Calculated properties

crystal & space group & system & functional & remark & result & measured \\
\hline
BaTiO3 & Amm2 & +3% uniaxial strain along [010], other dimensions held & DFT (PBEsol) & without LO-TO splitting & maximum zone-center phonon frequency (no LO-TO splitting) 524 1/cm & unstrained BaTiO3 (Amm2): highest zone-centre phonon = 532 cm⁻¹ (Raman scattering) \\
Mo2 N2 Ta1 W1 & P21/m & -1.5% strain applied along the [100] axis & DFT (PBEsol) & - & longest W bond length in the first coordination shell 2.219 angstrom; mean transverse strain ε_trans 0.498 % & - \\